formula & symmetry & method & remark & result & lab value \\
\hline
V2Fe3In & P-3m1 & DFT-PBEsol & - & density 8.53 g/cm³; states at Fermi level 0.79 per eV per atom & - \\
BaO₂H₂ & P2₁2₁2₁, no. 19 & DFT-PBE & - & theoretical least direct gap 4.73 eV & - \\
V5F12 & C2/m & r2SCAN+U & the magnetic order is undecided & largest atomic moment 2.26 μB; magnetisation 0.38 T; lead of parallel spins over the best other order -1 meV per magnetic atom & - \\
Cs2AgAu & R-3m & DFT-PBE & - & net magnetic moment 0.00 μB per atom & - \\
LaPdBi & F-43m & hybrid DFT (HSE06) & - & volume 27.4 Å³ per atom & - \\
FeScO₄H₂ & Fdd2, no. 43 & r2SCAN+U & - & formation energy -2.15 eV per atom & - \\
AgYbSb & P6₃mc, no. 186 & DFT (r2SCAN) & - & net magnetic moment 0.00 μB per atom & - \\
PtI8 & C2/m & r2SCAN+D4 & - & theoretical least direct gap 0.81 eV & - \\
BaKAs & P6₃/mmc, no. 194 & DD-r2SCANH with spin-orbit coupling & - & excess of the least direct gap over the band gap by DD-r2SCANH 0.19 eV & - \\
BiAuCs₆F & F4̄3m, no. 216 & DFT (r2SCAN) & - & density 4.64 g/cm³; energy above competing phases 78 meV/atom; cohesive energy 2.05 eV/atom & - \\
Na3As-type Na₃P & - & hybrid DFT (HSE06) & - & volume 23.1 Å³ per atom & volume 23.32 Å³/atom (165 K, diffraction) \\
GaVNb₂ & P4₂/mmc, no. 131 & DFT-PBE & - & largest atomic moment 0.68 μB; magnetisation 0.18 T; size of the spin polarisation at Fermi level 7 %; lead of parallel spins over the best other order 4.3 meV per magnetic atom & - \\
Co2TeSe & Pmmn & r2SCAN+rVV10 & - & volume 16.8 Å³ per atom & - \\
SiB₄CP₄ & R3m, no. 160 & DFT-PBE & - & shear modulus 160 GPa; Young's modulus 365 GPa & - \\
Ba₂AsO & I4/m, no. 87 & evGW0 & - & theoretical band gap 1.71 eV & - \\
Ni₃LaP₂ & P6/mmm, no. 191 & DFT (r2SCAN) & - & formation energy -0.72 eV per atom & - \\